First-principles data

According to r2SCAN+SOC, ordered Sn$_{0.3}$Ge$_{0.1}$Si$_{0.6}$ [R3m, #160] (remark: doubtful: it includes the strain energy of another functional's geometry) has an E$_{f}$ of 0.15 eV/atom.

According to DFT (PBEsol), cubic double perovskite Ba$_{2}$O$_{6}$ScTa (100% unlike-species pairs, P4/mmm ordering) has a theoretical density of 7.189 g/cm^3, a mean nearest-neighbour (NN) spacing of 2.187 angstrom and an a-axis lattice constant of 8.199 angstrom. Experiment gives Ba2O6ScTa (Fm-3m) a = 8.226 Å (powder, synchrotron X-ray diffraction).

According to DFT (PBE), B$_{2}$Ru$_{3}$Zr [P6/mmm, #191] has a V/N of 12.7 A^3/atom.

At the PET-OMat-S (machine-learned potential) level, CN$_{2}$NbTa$_{2}$ [Pm, #6] (under biaxial strain of +3% in the (100) plane) shows an energy difference ΔE with respect to the unstrained lattice of 36.10 meV atom⁻¹ and a mean in-plane stress (negative in compression) of 14.92 GPa.

According to PET-OMat-S (machine-learned potential), CoCuLi$_{2}$O$_{4}$ [I$\bar{4}$m2, #119] (remark: without LO-TO splitting) has a highest optical phonon frequency at Γ of 540 cm⁻¹.

At the DFT (PBE) level, lanthanum scandate [P3m1, #156] shows a V/N of 14.2 A^3/atom. Measurements on LaScO3 (Pnma) find a volume of 13.31 Å³/atom (diffraction).

According to DFT (PBEsol), CoCu$_{2}$ [P$\bar{3}$m1, #164] has a magnetic moment per atom of 0.47 μB/atom.

At the DFT (PBEsol) level, tetragonal germanium disulfide [I$\bar{4}$2d, #122] (under biaxial strain of -1% in the (110) plane) shows a computed lowest direct bandgap of 2.550 eV.